First-principles data

Q: What does r2SCAN meta-GGA give for HfPt₂S₂Se₄ in No. 156 (external pressure of 0.5 GPa)?
A: The computed band gap E_g is 0.36 eV.

Q: What does MACE-MPA-0 (machine-learned potential) give for zirconium tungsten germanide (ZrWGe) in No. 139?
A: The elastic constant C44 is 85.78 GPa and the Poisson's ratio from the Hill-averaged bulk and shear moduli is 0.345.

Task: estimate the optB88-vdW result for cesium gold hydride (Cs₂AuH₅) in No. 107 ((001) plane strained biaxially by -1%).
Answer: CBM effective mass 0.69 m₀

Task: estimate the DFT-LDA result for intermetallic NbRu₃ in No. 139 (under uniaxial strain of -1.2% in the [001] direction).
Answer: V/N 14.1 A^3/atom

Task: estimate the DFT (PBEsol) result for ordered In₀.₇₅Al₀.₂₅P₀.₅As₀.₅ in No. 35.
Answer: hole effective mass (harmonic mean over directions) 0.136 m₀

Q: What does DFT-LDA give for gold lithium antimonide (Au₂LiSb) in No. 123 (remark: doubtful: it relaxed to a cell whose proportions differ from the given one's by over 8%)?
A: The ΔH_f is -0.23 eV per atom.

Q: What does MACE-MPA-0 (machine-learned potential) give for UV2O6 in C2/m?
A: The modulus of rigidity (Hill average) is 46.17 GPa, the Hill-averaged Young's modulus is 125.8 GPa, the Poisson's ratio from the Hill-averaged bulk and shear moduli is 0.363, the longitudinal wave velocity of the polycrystalline aggregate is 5.752 km/s, the transverse sound velocity v_t of the polycrystalline aggregate is 2.671 km/s and the elastic-constant Debye temperature T_D is 386.6 K.

Q: What does HSE12s give for ordered CrSeCl₀.₅I₀.₅ in No. 25 ((001) plane strained biaxially by +3%)?
A: The maximum atom-resolved spin moment is 3.234 Bohr magnetons.

Q: What does HSE06 hybrid DFT give for intermetallic UPtSn in No. 189 (uniaxial strain ∥ [11̄00]: +1.5%, transverse dimensions constant)?
A: The density of states within about 0.2 eV of the Fermi energy is 0.373 states/eV per atom, the spin polarisation near the Fermi level is 61.46 % and the maximum atom-resolved spin moment is 2.642 Bohr magnetons.

Task: estimate the r2SCAN meta-GGA result for CsH in Pm-3m (+2% biaxial strain in the (111) plane).
Answer: CBM effective mass 0.42 m₀

Q: What does LAK give for Sr2Zn3Al5 in P-4m2 (remark: doubtful)?
A: The density of states within about 0.2 eV of the Fermi energy is 0.316 states/eV per atom.

Q: What does r2SCAN0 give for Lu2Si2O7 in C2/m (at 3 GPa)?
A: The computed band gap E_g is 7.63 eV.
Experiment gives Lu2Si2O7 (C2/m) at ambient pressure an optical gap of 7.15 eV (10 K, exciton peak in synchrotron VUV luminescence excitation).

Task: estimate the BEEF-vdW result for ordered Hf₀.₅Zr₀.₅Se₁.₇₅Te₀.₂₅ in No. 6 (under uniaxial strain of +1.5% in the [100] direction).
Answer: V/N 28.7 A^3/atom

Q: What does PBEsol+D3(BJ) give for NaCdCO₃F in No. 187 (remark: doubtful)?
A: The hole effective mass (harmonic mean over directions) is 5.774 m₀.

Task: estimate the vdW-DF-cx result for LaPt4Si in Cmmm.
Answer: density of states within about 0.2 eV of the Fermi energy 0.444 states/eV per atom

Task: estimate the G0W0+BSE result for β-quartz SiO₂ (under uniaxial strain of +1.2% in the [0001] direction).
Answer: ground-state direct-exciton binding energy 1.148 eV and refractive index at 589 nm including excitonic effects 1.524
Experiment gives unstrained SiO2 (high (β) quartz, P6222) a refractive index of 1.54 (at 589 nm, mean index, high-temperature form). Experiment gives unstrained SiO2 (α-quartz, P3121) an exciton binding energy of 0.6 eV (single crystal, approximate, absorption edge minus first exciton peak).

Q: What does SevenNet-0 (machine-learned potential) give for IrNi in I41/amd?
A: The lowest optical-branch frequency at the BZ center (negative for an imaginary mode) is 157.2 cm^-1.

Q: What does CHGNet 0.3.0 (machine-learned potential) give for manganese germanide (Mn₂Ge) in No. 194 ((0001) plane strained biaxially by +1.5%)?
A: The strain energy is 3.927 meV atom⁻¹ and the mean in-plane stress σ_∥ (positive = tensile) is 3.239 GPa.

Task: estimate the DFT-LDA result for Ir3RhPt2 in P3m1.
Answer: computed band gap E_g 0.00 eV

Q: What does DFT-LDA give for intermetallic SrAg₄Sn in No. 216 (remark: doubtful: it includes the strain energy of another functional's geometry)?
A: The ΔH_f is -0.27 eV per atom.

Q: What does r2SCAN+rVV10 give for Nb₃SnS₅Se₃ in No. 156 (external pressure of 0.5 GPa)?
A: The unit-cell edge length a is 3.506 Å, the lattice constant c is 23.89 Å, the density is 5.187 g/cm3, the average nearest-neighbor distance is 2.541 Å, the minimum distance from S to its nearest neighbors is 2.489 Å and the maximum first-shell S–neighbour separation r_max is 2.501 Å.

Q: What does r2SCAN meta-GGA give for anti-ReO3 Cu₃N?
A: The bulk elastic modulus is 129 GPa.
As measured, Cu3N (Pm-3m) has a bulk modulus of 114 GPa (powder, synchrotron X-ray diffraction in a diamond anvil cell).

Q: What does r2SCAN meta-GGA give for intermetallic Ni₂CuIn in No. 59?
A: The density is 9.470 g/cm3, the average nearest-neighbor distance is 2.529 Å, the unit-cell edge length a is 4.261 Å, the b-axis length is 5.424 Å, the lattice constant c is 4.489 Å and the ⟨d⟩ from the In site to its 12 NNs is 2.654 Å.

Task: estimate the DFT-LDA result for nickel rhenium oxide (NiRe₂O₈) in No. 147 (120° spin spiral).
Answer: maximum atom-resolved spin moment 1.540 Bohr magnetons and total energy relative to the ferromagnetically initialised calculation 0.079 meV per Ni atom